Computed values

r2SCAN+D3(BJ)-ATM run on BaZrO3 in I4/mcm, tetragonal, shear strain of +4.5% between the [110] and [001] directions finished: computed minimum vertical band gap = 3.592 eV [observed: unstrained BaZrO3 (cubic perovskite, Pm-3m): smallest direct gap 4.86 eV (UV-visible transmittance)]
PET-OMAD-S (machine-learned potential) run on Zr2PtIrSi2 in Pmn21 finished: bulk modulus B = 186 GPa
LDA+SOC run on zinc-blende CdS in F-43m, -1% uniaxial strain along [110] finished: computed band gap = 0.80 eV [observed: unstrained CdS (sphalerite, F-43m): band gap 2.42 eV (298 K)]
DFT-HSE06 run on CaLaRu2Sn2 in P4mm, tetragonal finished: lowest ω_opt(Γ) (< 0 if imaginary) = 84.73 cm^-1